Calculated properties

r²SCAN+U gives the potassium copper nickel fluoride K2Cu3Ni2F15 (space group R-3m, No. 166) an atomic volume of 13.0 A^3/atom.
r²SCAN+rVV10 gives Mn5CP2 (space group Pbam, No. 55) an atomic volume of 11.2 A^3/atom.
r²SCAN predicts that the magnesium niobium nitride Mg2NbN3 (space group Ama2, No. 40) has an atomic volume of 16.1 A^3/atom.
r²SCAN+U predicts that NiTiMoO6 (space group P-31c) has an atomic volume of 10.2 A^3/atom.
r²SCAN+rVV10 predicts that the potassium chromium antimonide KCrSb (space group P4/nmm, No. 129) has an atomic volume of 29.5 A^3/atom.
r²SCAN gives the cobalt silver tin germanide CoAgSnGe2 (space group I4/mmm, No. 139) an atomic volume of 18.1 A^3/atom.
r²SCAN gives Hf3O4H4 (space group I4/mmm, No. 139) an atomic volume of 8.6 A^3/atom.
r²SCAN predicts that the hafnium niobium bismuth sulfide HfNb3BiS (space group P4mm, No. 99) has an atomic volume of 20.1 A^3/atom.
r²SCAN gives the titanium niobium sulfide TiNbS (space group P4/nmm, No. 129) an atomic volume of 17.2 A^3/atom.
Experiment gives InOF (Fddd) a volume of 12.48 Å³/atom (diffraction). r²SCAN+rVV10 gives indium oxyfluoride (space group Pmmn, No. 59) an atomic volume of 12.7 A^3/atom.
r²SCAN gives the cesium radium arsenide CsRaAs (space group F-43m, No. 216) an atomic volume of 46.8 A^3/atom.
r²SCAN+rVV10 gives VP2 (space group C2/m) an atomic volume of 13.5 A^3/atom.
r²SCAN predicts that Co13Pt3 intermetallic (space group R3m, No. 160) has an atomic volume of 11.8 A^3/atom.
r²SCAN+rVV10 gives the gallium tin arsenide GaSn3As5 (space group P222, No. 16) an atomic volume of 26.4 A^3/atom.
r²SCAN+rVV10 predicts that PmP2O6Br (space group P21/c) has an atomic volume of 18.2 A^3/atom.
r²SCAN+rVV10 predicts that the hafnium telluride Hf2Te5 (space group P21/m, No. 11) has an atomic volume of 30.4 A^3/atom.
r²SCAN+rVV10 predicts that the lead yttrium bismuth selenide Pb3YBiSe3 (space group Pm-3m, No. 221) has an atomic volume of 29.6 A^3/atom.
r²SCAN predicts that the manganese iridium platinum boride Mn3Ir8PtB4 (space group R3m, No. 160) has an atomic volume of 12.5 A^3/atom.
r²SCAN gives Be2B2O5 (space group C2) an atomic volume of 6.9 A^3/atom.
r²SCAN gives Ca2MgS3 (space group C2/m) an atomic volume of 21.2 A^3/atom.
r²SCAN predicts that the manganese iron nickel germanide Mn2Fe3NiGe2 (space group P-4m2, No. 115) has an atomic volume of 12.5 A^3/atom.
r²SCAN gives strontium lanthanum aluminate (space group I4mm, No. 107) an atomic volume of 12.7 A^3/atom.
r²SCAN gives the palladium telluride Pd9Te8 (space group Fm-3m, No. 225) an atomic volume of 24.4 A^3/atom.
r²SCAN gives the lanthanum zinc oxide La2ZnO4 (space group I4/mmm, No. 139) an atomic volume of 14.6 A^3/atom.